First-principles data

Formula  Space group  Case  Functional  Largest local magnetic moment (spin contribution) [μ_B]  experiment
Rb2NiAs2O7  P21212, No. 18  -  r2SCAN meta-GGA  1.700  -
Eu10Ru6Ga3Al  R3, No. 146  -  PBE+U  6.780  -
MnPSe3  C2/m, No. 12  at the lattice parameters of MnPS3  HSE06 hybrid DFT  4.361  unstrained MnPSe3 (R-3): ordered moment = 4.74 μB (for Mn, 4.2 K, neutron powder diffraction)
MnCo3PbGa3  R3, No. 146  -  PW91  3.053  -